Calculated properties

V₂IrC (P6₃/mmc)
functional: r²SCAN
γ (most stable face and termination, C-rich limit): 2.23 J/m²
WF of the most easily formed facet in its most stable termination at the carbon-rich chemical potential limit: 4.72 eV

V20GaSi4C7 (Cmm2), (101) surface
functional: r²SCAN
surface energy per unit area: 2.84 J/m²

ScTi₂Sn (Cmcm)
functional: r2SCAN+rVV10
maximum on-site magnetic moment: 1.14 Bohr magnetons
J_s: 0.00 T
Fermi-level spin polarization magnitude: 0.00 %
FM stabilisation energy against the most favourable competing order: -40 meV per magnetic atom

ordered Sc₃In₀.₈₇₅Al₀.₁₂₅S₆ (R3)
functional: r²SCAN
compression modulus: 87 GPa

Rb₃Sb₂Cl₉ (Pnma)
functional: r2SCAN+rVV10
heat of formation: -1.65 eV/atom

Mn2RhSe4 (C2/m)
functional: r²SCAN
heat of formation: -0.68 eV/atom

rock-salt ScSb (Fm-3m)
functional: r²SCAN
compression modulus: 71 GPa
experimental value: bulk modulus = 58 GPa (powder, synchrotron X-ray diffraction under pressure)

Ca₇SiN₆ (Pbcn)
functional: r²SCAN
G: 59 GPa
elastic modulus: 145 GPa

gadolinium aluminate perovskite
functional: r²SCAN
maximum on-site magnetic moment: 6.86 Bohr magnetons
J_s: 0.00 T
FM stabilisation energy against the most favourable competing order: -2 meV per magnetic atom
experimental value: ordered moment = 6.1 μB (for Gd, below 0.83 of the Néel temperature, neutron diffraction)

ilmenite sodium bismuthate
functional: an optimally tuned hybrid (PBE-based, with a spin-orbit correction)
offset of the lowest direct gap above the band gap, calculated with the optimally tuned hybrid: 0.09 eV

Ga2GeO5 (Pnnm)
functional: HSE06 with spin-orbit coupling where it matters, at 300 K
density of states effective mass for electrons m_de with the HSE06 hybrid functional: 0.32 m₀

barium zincate (Cmcm)
functional: HSE
computed direct gap E_g^dir: 3.86 eV
computed electronic band gap E_g with SOC included: 3.86 eV